Calculated properties

DFT-r2SCAN run on CsCl-type lithium aluminide finished: average volume per atom = 15.3 Å³ per atom
DFT-r2SCAN run on strontium zinc oxide in Cmcm finished: average volume per atom = 16.0 Å³ per atom [experimental value: SrZnO2 (Pnma): volume = 13.90 Å³/atom (diffraction)]
DFT-r2SCAN run on ZrPtSn in F-43m finished: average volume per atom = 22.1 Å³ per atom
DFT-r2SCAN run on NdNi4B in P6/mmm finished: average volume per atom = 12.6 Å³ per atom [experimental value: volume = 12.74 Å³/atom (diffraction)]
DFT-PBEsol run on Sc2Zn3Ge in R-3m finished: average volume per atom = 16.3 Å³ per atom
r²SCAN+rVV10 run on LaOs2GeSi in I4mm finished: average volume per atom = 18.2 Å³ per atom
DFT-r2SCAN run on PdHg4 in Im-3m finished: average volume per atom = 24.8 Å³ per atom
DFT-r2SCAN run on NiGaSi in F-43m finished: average volume per atom = 13.8 Å³ per atom